HSE06 gives Cu4Ag4PtRu5 (space group P-1, No. 2) a volume per atom of 14.4 Å³/atom.
PBEsol gives ZnMg4STe3Se (space group P1, No. 1) a volume per atom of 28.4 Å³/atom.
r2SCAN gives AlNiCoTa (space group F-43m, No. 216) a volume per atom of 12.9 Å³/atom.
HSE06 gives SmN (space group Fm-3m) (remark: doubtful: the run may have ended in a false, metastable or unconverged electronic or spin state) a volume per atom of 16.4 Å³/atom. Measurements on it find a volume of 15.89 Å³/atom (diffraction).
r2SCAN predicts that Mg2Hf2Zn3Cd (space group Fmmm) has a volume per atom of 18.2 Å³/atom.
r2SCAN+SOC gives SnRa2 (space group Fm-3m, No. 225) a volume per atom of 53.8 Å³/atom.
r2SCAN gives Sc4CBi2 (space group I4/mmm, No. 139) a volume per atom of 21.9 Å³/atom.
r2SCAN predicts that HgCdAgBSe4 (space group I-4, No. 82) has a volume per atom of 24.0 Å³/atom.
PET-OMAD-S (machine-learned potential) predicts that ZnY5 (space group P4/mmm, No. 123) has a volume per atom of 27.9 Å³/atom.
HSE06 predicts that V2Sc2O7 (space group C2/m, No. 12) has a volume per atom of 12.6 Å³/atom.
r2SCAN predicts that CaSbO4 (space group P-1, No. 2) has a volume per atom of 14.2 Å³/atom.
r2SCAN predicts that AgYSe2 (space group P-3m1, No. 164) has a volume per atom of 24.1 Å³/atom.
PBEsol predicts that GaAlMg2Ba2 (space group Imma, No. 74) has a volume per atom of 30.3 Å³/atom.
PET-MAD-S 1.6 (machine-learned potential) gives Rb4SeTe (space group R-3m, No. 166) a volume per atom of 47.2 Å³/atom.
r2SCAN predicts that Ir4Ru5 (space group I4/mmm, No. 139) has a volume per atom of 13.8 Å³/atom.
HSE06 predicts that MoAl5 (space group R32) has a volume per atom of 15.2 Å³/atom. In experiments on MoAl5 (R-3c), the volume is 15.47 Å³/atom (diffraction).
r2SCAN gives CoIr3Ni3Ru5 (space group Imm2, No. 44) a volume per atom of 12.8 Å³/atom.
LDA predicts that iridium diphosphide (IrP2) (space group P2_1/c, No. 14) has a volume per atom of 14.9 Å³/atom.
HSE06 predicts that Pb3PdNi2Lu3 (space group P-62m, No. 189) has a volume per atom of 20.8 Å³/atom.
PBEsol predicts that Mg2TeSe (space group P4/mmm, No. 123) has a volume per atom of 23.1 Å³/atom.
PET-OMat-S (machine-learned potential) gives RhCeP (space group I4_1md, No. 109) a volume per atom of 19.3 Å³/atom.
PET-OMat-S (machine-learned potential) gives HgAgSI (space group P2_12_12_1, No. 19) a volume per atom of 31.6 Å³/atom. Experiment gives HgAgSI (Pmma) a volume of 29.06 Å³/atom (diffraction).
PET-OMat-S (machine-learned potential) gives PbLi2GeS2Se2 (space group P2, No. 3) a volume per atom of 23.0 Å³/atom.
PET-MAD-S 1.6 (machine-learned potential) gives GaZnRu2Sc4 (space group R-3m, No. 166) a volume per atom of 17.3 Å³/atom.
PBEsol gives SrPt2GaAl (space group I-4m2) a volume per atom of 19.6 Å³/atom.
HSE06 predicts that BaSrBi2O6 (space group Cm) has a volume per atom of 16.0 Å³/atom.
HSE06 predicts that AlGaO3 (space group P2_1/m, No. 11) has a volume per atom of 10.7 Å³/atom.
r2SCAN+D4 predicts that fluorite calcium fluoride has a volume per atom of 13.3 Å³/atom. In the lab, it shows a volume of 13.59 Å³/atom (298 K, diffraction).
r2SCAN+rVV10 predicts that AlZnCuNi (space group P4mm, No. 99) has a volume per atom of 12.0 Å³/atom.
BEEF-vdW predicts that Mn4C (space group Pm-3m) has a volume per atom of 11.6 Å³/atom.
PET-OMAD-S+D3(BJ) (machine-learned potential) predicts that cadmium(II) bromide (CdBr2) (space group C2/m, No. 12) has a volume per atom of 26.8 Å³/atom.
r2SCAN predicts that AgAu3Sn (space group Cm) has a volume per atom of 18.6 Å³/atom.